rhombohedral lithium niobate (space group R3c, rhombohedral), at 12 GPa by PBEsol → V/N 9.6 A^3/atom [expt.: LiNbO3 (R3c) at ambient pressure: volume 10.55 Å³/atom (diffraction)]
titanium disulfide (space group P2<sub>1</sub>/c, monoclinic) by LDA → V/N 16.7 A^3/atom [expt.: TiS2 (C2/m): volume 39.12 Å³/atom (diffraction)]